DFT results

Calculations on PtPbAsO₆ in P312 with MACE-MPA-0 (machine-learned potential) (remark: without LO-TO splitting) yield a highest phonon wavenumber at q = 0 (without LO–TO splitting) of 590 1/cm.

Calculations on Pt₂CuAl₃ in P-3m1 with MACE-MPA-0 (machine-learned potential) yield an E_form of -0.75 eV/atom.

Calculations on BaCdAl₂Si in Imm2 with r²SCAN (remark: doubtful) yield an orientationally averaged unscreened plasma frequency of 3.156 eV and a direction-averaged ρλ of 34.57 10⁻¹⁶ Ω m².

Calculations on M-type LuTaO₄ in C2/c (-1.5% uniaxial strain along [001]) with HISS yield a calculated VBM–CBM gap of 6.55 eV.

Calculations on BaHfN₂ in P4/nmm with GGA-PBEsol yield an atomic volume of 17.5 Å³/atom.

Calculations on YCu₃P₂ in P-3m1 with GGA-PBEsol yield an atomic volume of 14.4 Å³/atom.

With PET-MAD-S 1.6+D3(BJ) (machine-learned potential), we obtain for Cs2PbH4 in I4/mmm a compression modulus of 17 GPa.

Calculations on MgZr₃N in Pmmm (-3.6% uniaxial strain along [100]) with PET-OMAD-S (machine-learned potential) yield a lowest Γ-point phonon frequency excluding acoustic modes (imaginary reported as negative) of 133.4 1/cm.

With r²SCAN, we obtain for K₂NaLiSe₂ in P-4m2 an atomic volume of 26.8 Å³/atom.

With PET-OMAD-S (machine-learned potential), we obtain for BeO in P6₃/m a θD^el of 1006 K. As measured, BeO (P63mc) has a Debye temperature of 1173 K.

Calculations on CaCu₂Ge₂ in I4/mmm with WC (remark: doubtful: it includes the strain energy of another functional's geometry) yield an E_form of -0.42 eV/atom.

With GGA-PBEsol, we obtain for Cu2AlBSe4 in I-4 (+3% uniaxial strain along [001]) (remark: without LO-TO splitting) a highest phonon wavenumber at q = 0 (without LO–TO splitting) of 541 1/cm.

Calculations on ScAgSe₂ in P-42₁m with r2SCAN+D3(BJ)-ATM yield an E_form of -1.27 eV/atom.

With SCAN, we obtain for BaMgPt₂In in I-4m2 a DOS within ~0.2 eV of EF of 0.457 states/eV per atom.

Calculations on Ba2AuAl7 in P-4m2 with SCAN yield a DOS within ~0.2 eV of EF of 0.357 states/eV per atom.

With PET-MAD-S 1.6 (machine-learned potential), we obtain for CsK₃Zn₂Se₄ in Cm a compression modulus of 22 GPa.

With OFR2, we obtain for Ta2CoRu5 in I4/mmm a DOS within ~0.2 eV of EF of 1.091 states/eV per atom.

Calculations on Cr₃Al in Pm-3n with MACE-MPA-0 (machine-learned potential) yield a lowest Γ-point phonon frequency excluding acoustic modes (imaginary reported as negative) of 166.0 1/cm.

With AK13, we obtain for 2H-WS₂ in P6₃/mmc (+2.25% shear strain between [0001] and [1-100]) a calculated minimum direct band gap of 1.937 eV. When unstrained WS2 (P63/mmc) is measured, the smallest direct gap is 1.97 eV (spectroscopic ellipsometry).

With GGA-PBEsol, we obtain for CuPN2 in I-42d (remark: doubtful: two programs disagree under PBEsol) an orientation-averaged phonon thermal conductivity at 300 K of 15.61 W/(m K), a 300 K lattice thermal conductivity (LTC) transverse to the c axis of 14.21 W/(m K) and a directionally averaged lattice thermal conductivity at 300 K without isotope scattering of 15.68 W/(m K).

With GGA-PBEsol, we obtain for Ti₃W in Immm a DOS within ~0.2 eV of EF of 1.436 states/eV per atom, an average electron speed at the Fermi level of 2.712 10⁵ m/s, an orientationally averaged unscreened plasma frequency of 4.664 eV and a direction-averaged ρλ of 7.426 10⁻¹⁶ Ω m².

With r²SCAN, we obtain for K2Li4BiSb in Pmm2 a calculated minimum direct band gap of 1.029 eV.

Calculations on Ag₂SnS₂Se in Cmc2₁ with GGA-PBEsol yield a compression modulus of 57 GPa.

Calculations on Hg₅SSeTe₃ in R3m (-2% uniaxial strain along [0001]) with Stillinger-Weber (force field) yield an atomic volume of 30.4 Å³/atom.

Calculations on LiHTe in P2₁/m with MACE-MPA-0 (machine-learned potential) (remark: doubtful: it relaxed to a cell whose proportions differ from the given one's by over 8%; without LO-TO splitting) yield a highest phonon wavenumber at q = 0 (without LO–TO splitting) of 2003 1/cm.

Calculations on orthorhombic BaSi₂ (+0.5% uniaxial strain along [001]) with DFT-LDA yield a calculated minimum direct band gap of 0.917 eV. Experiment gives BaSi2 (Pnma) a smallest direct gap of 1.39 eV (film, 500 nm, 295 K, direct absorption edge from photocurrent spectrum).

Calculations on BaSr₂NiO₄ in C2/c (at 5 GPa) with rigid-ion Morse (force field) (remark: without LO-TO splitting) yield a highest phonon wavenumber at q = 0 (without LO–TO splitting) of 699 1/cm.

Calculations on TaVGe in Imma with GGA-PBEsol yield a θD^el of 383.7 K.

Calculations on Sn₂HgZn₃Te₆ in P3m1 with GGA-PBEsol yield an atomic volume of 33.2 Å³/atom.

With PET-OMat-S (machine-learned potential), we obtain for Al₄P₃Sb in Amm2 (-1% uniaxial strain along [100]) an E_strain of 0.696 meV atom⁻¹ and a uniaxial stress (+ tensile, − compressive) of -0.971 GPa.

With r²SCAN, we obtain for GaInN₂ in Pmn2₁ (on the lattice of ScInN2) a mean NN distance of 2.062 Å and an average distance from the Ga site to its 4 nearest neighbors of 2.059 Å.

With r²SCAN, we obtain for Y₆MoO₁₂ in R-3 (+4.5% shear strain between [11-20] and [1-100]) (remark: without LO-TO splitting) a highest phonon wavenumber at q = 0 (without LO–TO splitting) of 765 1/cm.